CuAu-ordered In0.5Ga0.5Sb
functional: PET-MAD-S 1.6+D3(BJ) (machine-learned potential)
stiffness matrix element C44: 31.74 GPa
ν_VRH: 0.279
empirically estimated Vickers hardness: 3.604 GPa
isotropic aggregate VP: 3.709 km s⁻¹
S-wave velocity of the polycrystalline material: 2.053 km s⁻¹
Debye temperature from elastic constants: 215.9 K

AuCu6 in R-3m
functional: EAM (force field)
stiffness matrix element C44: 27.05 GPa
ν_VRH: 0.404
isotropic aggregate VP: 3.844 km s⁻¹
S-wave velocity of the polycrystalline material: 1.540 km s⁻¹
Debye temperature from elastic constants: 221.9 K

tetragonal O6SrTi3 in #123
functional: MACE-MPA-0 (machine-learned potential)
stiffness matrix element C44: 0.54 GPa
ν_VRH: 0.429

rhombohedral B2HgO6Ti in #148
functional: MACE-MPA-0 (machine-learned potential)
stiffness matrix element C44: 10.19 GPa

trigonal AgBiInNi3 in #156
functional: PET-OMat-S (machine-learned potential)
stiffness matrix element C44: 21.37 GPa
ν_VRH: 0.389
isotropic aggregate VP: 3.642 km s⁻¹
S-wave velocity of the polycrystalline material: 1.551 km s⁻¹
Debye temperature from elastic constants: 207.1 K

hexagonal CGe3 in #186
functional: GFN1-xTB (tight binding)
stiffness matrix element C44: 35.59 GPa
ν_VRH: 0.350
empirically estimated Vickers hardness: 4.772 GPa
isotropic aggregate VP: 5.166 km s⁻¹
S-wave velocity of the polycrystalline material: 2.480 km s⁻¹
Debye temperature from elastic constants: 313.5 K

rhombohedral ordered Mg0.5Hg0.5S in #160
functional: PET-OMAD-S (machine-learned potential)
stiffness matrix element C44: 13.78 GPa

Sr2MnCoO6 in P4/mmm
functional: PET-OMat-S (machine-learned potential)
stiffness matrix element C44: 87.68 GPa

trigonal ordered Sn0.8Ge0.2Se2 in #164
functional: MACE-MPA-0+D3(BJ) (machine-learned potential)
stiffness matrix element C44: 7.38 GPa

Sc5InN6 in P4/mmm
functional: PET-OMat-S+D3(BJ) (machine-learned potential)
stiffness matrix element C44: 140.6 GPa
ν_VRH: 0.210
isotropic aggregate VP: 8.703 km s⁻¹
S-wave velocity of the polycrystalline material: 5.273 km s⁻¹
Debye temperature from elastic constants: 768.9 K

trigonal AlAs3GaIn in #156
functional: PBEsol
stiffness matrix element C44: 30.12 GPa
ν_VRH: 0.274
empirically estimated Vickers hardness: 5.189 GPa
isotropic aggregate VP: 4.735 km s⁻¹
S-wave velocity of the polycrystalline material: 2.644 km s⁻¹
Debye temperature from elastic constants: 301.5 K

fluorite-type Ga2Pt in #225
functional: r2SCAN
stiffness matrix element C44: 24.43 GPa
ν_VRH: 0.429
isotropic aggregate VP: 3.903 km s⁻¹
S-wave velocity of the polycrystalline material: 1.377 km s⁻¹

trigonal C6HfSi3Zr2 in #157
functional: MACE-MPA-0 (machine-learned potential)
stiffness matrix element C44: 27.96 GPa
ν_VRH: 0.386
isotropic aggregate VP: 6.320 km s⁻¹
S-wave velocity of the polycrystalline material: 2.720 km s⁻¹
Debye temperature from elastic constants: 386.1 K

tetragonal Co3Ni2Si10 in #139
functional: MACE-MPA-0 (machine-learned potential)
stiffness matrix element C44: 98.26 GPa
ν_VRH: 0.341
isotropic aggregate VP: 7.601 km s⁻¹
S-wave velocity of the polycrystalline material: 3.731 km s⁻¹
Debye temperature from elastic constants: 529.2 K

trigonal As5GaIn5P in #156
functional: MACE-MPA-0 (machine-learned potential)
stiffness matrix element C44: 19.53 GPa
ν_VRH: 0.319
empirically estimated Vickers hardness: 3.364 GPa
isotropic aggregate VP: 4.041 km s⁻¹
S-wave velocity of the polycrystalline material: 2.084 km s⁻¹
Debye temperature from elastic constants: 227.9 K

CaF2-type cobalt disilicide
functional: PBE
stiffness matrix element C44: 83.58 GPa
experiment: C44 = 84 GPa (single crystal, 298 K, ultrasonic)

tetragonal Cu3NiTi2W2 in #107
functional: EAM (force field)
remark: doubtful: it relaxed to a cell whose proportions differ from the given one's by over 8%
stiffness matrix element C44: 93.91 GPa

wurtzite InSb in P63mc, started as wurtzite
functional: PET-MAD-S 1.6 (machine-learned potential)
stiffness matrix element C44: 16.49 GPa
ν_VRH: 0.298
empirically estimated Vickers hardness: 3.078 GPa
isotropic aggregate VP: 3.552 km s⁻¹
S-wave velocity of the polycrystalline material: 1.905 km s⁻¹
Debye temperature from elastic constants: 193.7 K
experiment: InSb (F-43m): Poisson's ratio = 0.298 (isotropic average of measured elastic constants), longitudinal speed of sound = 3.66 km/s (298 K), transverse speed of sound = 1.91 km/s (293 K), Debye temperature = 200 K (calorimetric, limit at 0 K); InSb (zincblende, F-43m): Knoop hardness = 223 kgf/mm² (300 K)

tetragonal Bi2ClLuO4 in #123
functional: MACE-MPA-0 (machine-learned potential)
stiffness matrix element C44: 14.18 GPa
ν_VRH: 0.304
isotropic aggregate VP: 3.590 km s⁻¹
S-wave velocity of the polycrystalline material: 1.905 km s⁻¹
Debye temperature from elastic constants: 247.2 K

trigonal ordered Si0.5Ge0.5 in #156
functional: Tersoff (force field)
stiffness matrix element C44: 51.36 GPa
ν_VRH: 0.232
empirically estimated Vickers hardness: 8.493 GPa
isotropic aggregate VP: 6.405 km s⁻¹
S-wave velocity of the polycrystalline material: 3.782 km s⁻¹
Debye temperature from elastic constants: 450.3 K

hexagonal CuMnP in #189
functional: MACE-MPA-0 (machine-learned potential)
stiffness matrix element C44: 42.88 GPa

tetragonal Ge2NbScTe2 in #99
functional: PET-OMat-S (machine-learned potential)
stiffness matrix element C44: 60.18 GPa

K4CdAs2 in R-3m, on the lattice of K4ZnAs2
functional: PET-MAD-S 1.6 (machine-learned potential)
stiffness matrix element C44: 1.77 GPa
ν_VRH: 0.375
isotropic aggregate VP: 3.161 km s⁻¹
S-wave velocity of the polycrystalline material: 1.412 km s⁻¹
Debye temperature from elastic constants: 143.4 K

L12 TiZn3 in Pm-3m, on the lattice of TiPd3
functional: PBEsol
stiffness matrix element C44: 83.25 GPa
ν_VRH: 0.313
isotropic aggregate VP: 4.979 km s⁻¹
S-wave velocity of the polycrystalline material: 2.597 km s⁻¹
Debye temperature from elastic constants: 355.2 K